Simulation summary

crystal	symmetry	system	method	remark	result	experimental value
AlSH	P1	-	HSE06+D3(BJ)	-	computed minimum direct band gap 3.572 eV	-
Ag2 Ge1 S3	Cmc2₁, orthorhombic	+0.8% (100) biaxial strain	GW (G₀W₀@r2SCAN)	-	computed minimum direct band gap 1.782 eV	unstrained Ag2 Ge1 S3 (Cmc21): smallest direct gap 2.13 eV (powder, UV-vis diffuse reflectance)
Ag3TlZrS4	P-43m	-	RS-DDH	-	computed minimum direct band gap 3.735 eV	-
Li1 Rb1 Se1	P4/nmm, tetragonal	+2.4% strain applied along the [100] axis	rev-vdW-DF2	-	computed minimum direct band gap 2.206 eV	-
MoSeTe	Cm	-1.5% biaxial strain in the (100) plane	rev-vdW-DF2	-	computed minimum direct band gap 0.848 eV	-
Bi2 N2 O1 S1 Th4	C222, orthorhombic	+1.5% (100) biaxial strain	M06-HF	-	computed minimum direct band gap 5.106 eV	-
Sr2FeCuO4	C2/m	at 3 GPa	PBE0	-	computed minimum direct band gap 3.374 eV; highest spin magnetic moment among all atomic sites 2.634 μB	-
Cd1 Hg1 Te4 Zn2	I4̄, tetragonal	-	HSE06	-	computed minimum direct band gap 1.330 eV; harmonic mean of the directional hole effective masses 0.189 mₑ	-
Mo1 O3	Cmcm, orthorhombic	+0.5% strain applied along the [010] axis	r2SCAN+rVV10	-	computed minimum direct band gap 1.209 eV	Mo1 O3 (orthorhombic alpha-Mo1 O3, Pnma): smallest direct gap 3.2 eV (nanostructure, diffuse reflectance spectroscopy)
K2UO4	I4/mmm	-	PBEsol	-	computed minimum direct band gap 2.078 eV	-
Au1 Cl4 Rb1	P2₁/c, monoclinic	-	HSE06@PBE	-	computed minimum direct band gap 2.811 eV	-
Ag1 Al1 S2	P3m1, trigonal	sheared by +3% between the [11̄00] and [0001] axes	LDA	-	computed minimum direct band gap 1.863 eV	unstrained Ag1 Al1 S2 (chalcopyrite, I-42d): band gap 3.13 eV
As1 Ga1 S1 Zn1	R3m, rhombohedral	-1.6% (0001) biaxial strain	HSE06	-	computed minimum direct band gap 1.835 eV; strain energy Es 5.761 meV atom⁻¹; average in-plane stress (σxx + σyy)/2 (tensile > 0) -2.740 GPa	-
Nb1 S4 Y1	I4₁/a, tetragonal	-	GW (G₀W₀@r2SCAN)	-	computed minimum direct band gap 1.935 eV	-
dry ice (CO₂)	-	0.5 GPa	rev-vdW-DF2	-	computed minimum direct band gap 6.675 eV	-
BaRa2Ga3Si3H3	R3	-	revPBE0	-	computed minimum direct band gap 2.207 eV	-
Hf1 S7 Se1 Sn3	R3m, rhombohedral	-2.4% biaxial strain parallel to (0001), zero out-of-plane strain	M06-2X	-	computed minimum direct band gap 3.991 eV	-
Ge1 Li2 Se4 Sn1	I4̄2m, tetragonal	-	GW (G₀W₀@HSE06)	-	computed minimum direct band gap 2.265 eV	-
Mg1 S2 Zn1	Pmc2₁, orthorhombic	-3.6% strain applied along the [010] axis	PBEsol+D3(BJ)	-	computed minimum direct band gap 2.611 eV	-
SrGaF5	Immm	-	HSE06	-	computed minimum direct band gap 8.275 eV	-
C1 Te2	Ibam, orthorhombic	-	rVV10	doubtful: the gap is so narrow that the bands may be crossed or inverted	computed minimum direct band gap 0.051 eV	-
Bi2 O7 Si2	C2/m, monoclinic	-	PBEsol	-	computed minimum direct band gap 2.357 eV	-
CdSn2O2Br2	C2/m	-	HSE06	-	computed minimum direct band gap 2.865 eV	-
Bi1 Ca2 In1 S5	Cmc2₁, orthorhombic	6 GPa	HSE06	-	computed minimum direct band gap 2.790 eV	-
Ag2 Al1 O4 Sc1	P2/m, monoclinic	-	HSE06	-	computed minimum direct band gap 3.265 eV	-
In1 O4 W1	P3̄m1, trigonal	-2% (101̄0) biaxial strain	PBEsol	-	computed minimum direct band gap 3.315 eV	-
Ga2 In1 Se2 Te1	-	2D slab, uniaxial strain εyy = +3%, y in-plane and ⊥ shortest lattice vector	HSE06@PBE	-	computed minimum direct band gap 1.685 eV	-
Al1 Te6 Y3	R3̄, rhombohedral	2 GPa	PBEsol	doubtful: the gap is so narrow that the bands may be crossed or inverted	computed minimum direct band gap 0.901 eV	-
O1 Sn1	Pmn2₁, orthorhombic	sheared by +3.6% between the [001] and [010] axes	HSE06+D3(BJ)	-	computed minimum direct band gap 2.749 eV; harmonic mean of the directional hole effective masses 0.661 mₑ	unstrained O1 Sn1 (P4/nmm): smallest direct gap 2.27 eV
Hg2 Mg1 Te4 Zn1	P4̄m2, tetragonal	-0.5% strain applied along the [001] axis	DD-RSH-CAM	-	computed minimum direct band gap 1.323 eV	-
Al4 As3 Ga2 P3	P3m1, trigonal	-	r2SCANh	-	computed minimum direct band gap 2.378 eV	-
C4 Co1 Cs1 O4	I4̄, tetragonal	-1.5% (001) biaxial strain	DD-r2SCANH	-	computed minimum direct band gap 6.829 eV	-